Computed values

[PET-OMat-S (machine-learned potential)] C1 Hf4 N3 [Pm-3m, cubic]: modulus of rigidity (Hill average) = 158.3 GPa, Hill-averaged Young's modulus = 392.9 GPa, elastic constant C11 = 530.6 GPa, elastic constant C12 = 113.8 GPa, elastic constant C44 = 131.6 GPa, VRH Poisson's ratio = 0.241
[PET-OMat-S (machine-learned potential)] Cd2 Co1 [Fddd, orthorhombic]: modulus of rigidity (Hill average) = 24.94 GPa, Hill-averaged Young's modulus = 66.91 GPa, VRH Poisson's ratio = 0.342, aggregate compressional wave velocity VP = 3.470 km s⁻¹, polycrystalline transverse sound velocity = 1.702 km s⁻¹, Debye temperature (elastic) = 216.2 K
[CHGNet 0.3.0 (machine-learned potential)] La2MnAlO6 [P4/mmm]: modulus of rigidity (Hill average) = 69.70 GPa, Hill-averaged Young's modulus = 185.6 GPa, elastic constant C11 = 270.1 GPa, elastic constant C12 = 136.1 GPa, elastic constant C13 = 150.3 GPa, elastic constant C33 = 236.1 GPa
[EAM (force field)] fct FePt: modulus of rigidity (Hill average) = 58.17 GPa, Hill-averaged Young's modulus = 160.0 GPa, elastic constant C11 = 318.3 GPa, elastic constant C12 = 141.0 GPa, elastic constant C13 = 193.9 GPa, elastic constant C33 = 236.2 GPa
[PET-OMAD-S (machine-learned potential)] Al1 B1 In2 Sb4 [Cm, monoclinic]: modulus of rigidity (Hill average) = 23.51 GPa, Hill-averaged Young's modulus = 61.21 GPa, VRH Poisson's ratio = 0.302, calculated Vickers hardness (empirical relation) = 3.550 GPa, aggregate compressional wave velocity VP = 3.874 km s⁻¹, polycrystalline transverse sound velocity = 2.064 km s⁻¹
[MACE-MPA-0 (machine-learned potential)] Mg1 O6 Zn5 [R3, rhombohedral]: modulus of rigidity (Hill average) = 40.75 GPa, Hill-averaged Young's modulus = 110.6 GPa, elastic constant C11 = 188.7 GPa, elastic constant C12 = 109.0 GPa, elastic constant C13 = 92.30 GPa, elastic constant C33 = 194.8 GPa
[GFN1-xTB (tight binding)] ordered In0.5Ga0.5P [P3m1, trigonal]: modulus of rigidity (Hill average) = 32.76 GPa, Hill-averaged Young's modulus = 85.18 GPa, elastic constant C11 = 115.4 GPa, elastic constant C12 = 49.44 GPa, elastic constant C13 = 40.97 GPa, elastic constant C33 = 147.9 GPa
[GFN1-xTB (tight binding)] corundum-type Ga2O3: modulus of rigidity (Hill average) = 24.72 GPa, Hill-averaged Young's modulus = 69.97 GPa, structural energy difference relative to the C2/m form = 115.8 meV per atom; vs experiment: Ga2O3 (R-3c): Young's modulus 283.4 GPa (film, (0001) face, nanoindentation); Ga2O3 (β, C2/m): shear modulus 88 GPa (298 K, Voigt average of measured single-crystal stiffnesses)
[EAM (force field)] Ag1 Co2 Ni1 [Pmm2, orthorhombic]: modulus of rigidity (Hill average) = 41.66 GPa, Hill-averaged Young's modulus = 113.9 GPa, VRH Poisson's ratio = 0.367, aggregate compressional wave velocity VP = 4.642 km s⁻¹, polycrystalline transverse sound velocity = 2.128 km s⁻¹, Debye temperature (elastic) = 304.9 K
[PET-OMat-S (machine-learned potential)] Cd2SSe [P3m1]: modulus of rigidity (Hill average) = 16.05 GPa, Hill-averaged Young's modulus = 43.37 GPa, elastic constant C11 = 70.72 GPa, elastic constant C12 = 40.46 GPa, elastic constant C13 = 33.67 GPa, elastic constant C33 = 80.30 GPa
[SevenNet-l3i5 (machine-learned potential)] Bi1 Cd4 O4 Y1 [P4/mmm, tetragonal]: modulus of rigidity (Hill average) = 17.86 GPa, Hill-averaged Young's modulus = 49.23 GPa, elastic constant C11 = 110.5 GPa, elastic constant C12 = 65.84 GPa, elastic constant C13 = 45.96 GPa, elastic constant C33 = 82.54 GPa
[PET-MAD-S 1.6 (machine-learned potential)] PbGeSi4N8 [Pm]: modulus of rigidity (Hill average) = 79.95 GPa, Hill-averaged Young's modulus = 207.0 GPa, VRH Poisson's ratio = 0.295, aggregate compressional wave velocity VP = 7.362 km s⁻¹, polycrystalline transverse sound velocity = 3.972 km s⁻¹, Debye temperature (elastic) = 579.8 K
[EAM (force field)] Bh CoPt [P-6m2, hexagonal]: modulus of rigidity (Hill average) = 59.59 GPa, Hill-averaged Young's modulus = 165.2 GPa, elastic constant C11 = 336.4 GPa, elastic constant C12 = 225.5 GPa, elastic constant C13 = 187.7 GPa, elastic constant C33 = 311.5 GPa; vs experiment: CoPt (phase not stated): Young's modulus 196.13 GPa (tempered after quenching, partly ordered)
[rigid-ion Morse (force field)] Ge1 O4 Ti1 [Cmmm, orthorhombic]: modulus of rigidity (Hill average) = 146.4 GPa, Hill-averaged Young's modulus = 368.1 GPa, VRH Poisson's ratio = 0.257, aggregate compressional wave velocity VP = 9.331 km s⁻¹, polycrystalline transverse sound velocity = 5.335 km s⁻¹, Debye temperature (elastic) = 821.2 K
[PET-MAD-S 1.6 (machine-learned potential)] N8 Si1 Ti5 [R-3m, rhombohedral]: modulus of rigidity (Hill average) = 105.3 GPa, Hill-averaged Young's modulus = 274.8 GPa, elastic constant C11 = 417.9 GPa, elastic constant C12 = 163.8 GPa, elastic constant C13 = 140.3 GPa, elastic constant C33 = 392.9 GPa
[MACE-MPA-0 (machine-learned potential)] InLiO [P4/mmm]: modulus of rigidity (Hill average) = 31.23 GPa, Hill-averaged Young's modulus = 81.80 GPa, highest phonon frequency at q = 0 for the cell used in the calculation = 362.2 cm⁻¹, VRH Poisson's ratio = 0.310, aggregate compressional wave velocity VP = 4.494 km s⁻¹, polycrystalline transverse sound velocity = 2.359 km s⁻¹